Calculated properties

compound; space group; system; theory; remark; volume [Å³/atom]; observed
elemental bismuth; Fm-3m, #225; -; PET-OMat-S (machine-learned potential); -; 31.2; Bi (R-3m): volume 35.38 Å³/atom (diffraction)
AlGaNP; P3m1, #156; -; DFT (PBEsol); -; 15.4; -
copper silver sulfide; Pnma, #62; +1% uniaxial strain along [010]; PET-OMAD-S+D3(BJ) (machine-learned potential); doubtful: it relaxed to a cell whose proportions differ from the given one's by over 8%; 15.7; unstrained AgCuS (Pmc21): volume 17.63 Å³/atom (120 K, diffraction)
CSi3; R3; -; GFN1-xTB (tight binding); -; 16.0; -
ZrVN2; R-3m; at 6 GPa; PET-OMat-S (machine-learned potential); -; 10.3; -
hcp nickel; P63/mmc, #194; at 4.5 GPa; SevenNet-0 (machine-learned potential); -; 10.6; Ni (Fm-3m) at ambient pressure: volume 10.94 Å³/atom (diffraction)
C3In4N; Pm-3m, #221; -; PET-OMat-S (machine-learned potential); -; 13.7; -
NiCuAl; P3m1; +1.2% biaxial strain in the (10-10) plane; EAM (force field); -; 13.3; -
Sr2ZrHfO6; Amm2; at 6 GPa; DFT (PBE); -; 13.9; -
FeMnNi3Pd3; Pmmm, #47; -; CHGNet 0.3.0 (machine-learned potential); -; 13.1; -
scacchite (manganous chloride); R-3m, #166; -; DFT (LDA); not the ground state; 20.6; -
InSc2N3; Immm; -; PET-MAD-S 1.6+D3(BJ) (machine-learned potential); -; 11.6; -
GeS4Si; I-4, #82; -1.5% uniaxial strain along [001]; PET-OMat-S (machine-learned potential); -; 24.4; -
Au2Ni2Pd2InGe; P3m1; -; DFT (PBEsol); -; 15.3; -
MgO3Zn2; P63mc, #186; -; PBE+D3(BJ); -; 12.2; -
octalithium plumbate; R-3, #148; -; SevenNet-0+D3(BJ) (machine-learned potential); -; 9.0; volume 9.24 Å³/atom (diffraction)
B4In3P7; Cm, #8; at 2 GPa; rVV10; -; 20.0; -
GeO4Si; P21/c, #14; +0.5% uniaxial strain along [010]; DFT (PBEsol); -; 8.6; -
CdHgS2; P3m1, #156; +2.4% biaxial strain in the (10-10) plane; PET-MAD-S 1.6 (machine-learned potential); -; 26.3; -
Ge6Pb2Si3Sn; P31m, #157; -; MS2; -; 25.7; -
MoSe2SnTe2; P-6m2, #187; -; PBE+D3(BJ); -; 24.0; -
gamma-tritin tetranitride; -; -; LAK; -; 13.4; -
HfNiSi; F-43m; -0.75% biaxial strain in the (001) plane; DFT (PBE); -; 16.0; -
L12 TaIr3; Pm-3m; -; DFT (PBE); -; 15.0; volume 14.67 Å³/atom (diffraction)